Formula & Symmetry & Theory & Result & expt. \\
\hline
magnesium tantalate (MgTa₂O₆) & R3 & r²SCAN & calculated minimum vertical gap between the valence and conduction bands 4.32 eV & MgTa2O6 (P42/mnm): band gap 4.28 eV (absorption edge in optical transmission) \\
Al₂SiCN₂ & Cmc2₁ & HSE06 & calculated minimum vertical gap between the valence and conduction bands 4.97 eV; crystal density 3.26 g/cm^3; formation energy with respect to competing phases 36 meV per atom & - \\
BeZn₂CdS₄ & Pmn2₁ & HSE06 & calculated minimum vertical gap between the valence and conduction bands 3.55 eV & - \\
ScSbF8 & C2/m & r²SCAN & calculated minimum vertical gap between the valence and conduction bands 5.75 eV & - \\